Computed values

Q: What does rev-vdW-DF2 give for MoSe4Te4W3 (space group P3m1)?
A: The V/N is 23.0 Å^3/atom.

Q: What does DFT-PBEsol give for N3Sc2Y (space group I4/mmm) (-0.75% equibiaxial strain in (110))?
A: The V/N is 12.2 Å^3/atom.

Q: What does DFT-PBEsol give for In3Rh (space group P42/mnm)?
A: The V/N is 22.0 Å^3/atom.

Task: estimate the PET-MAD-S 1.6 (machine-learned potential) result for rock-salt titanium nitride (-2% equibiaxial strain in (110)).
Answer: V/N 9.3 Å^3/atom
As measured, unstrained TiN (Fm-3m) has a volume of 9.49 Å³/atom (diffraction).

Task: estimate the PBEsol+D3(BJ) result for Ga3InS3Se (space group P3m1) (uniaxial [0001] strain of -1%).
Answer: V/N 21.8 Å^3/atom

Task: estimate the DFT (LDA) result for WS2 (space group P63/mmc) (+3% uniaxial strain along [1-100]).
Answer: V/N 17.2 Å^3/atom
Measurements on unstrained WS2 (P63/mmc) find a volume of 17.68 Å³/atom (diffraction).

Q: What does DFT-PBE give for pyrochlore yttrium pyrogermanate (space group Fd-3m)?
A: The V/N is 11.4 Å^3/atom.
Experimentally, Y2Ge2O7 (P43212) has a volume of 13.01 Å³/atom (295 K, diffraction).

Q: What does PET-MAD-S 1.6 (machine-learned potential) give for GeNb3Si3Ta (space group Pm) (uniaxial [001] strain of -1.2%) (remark: doubtful: it relaxed to a cell whose proportions differ from the given one's by over 8%)?
A: The V/N is 16.4 Å^3/atom.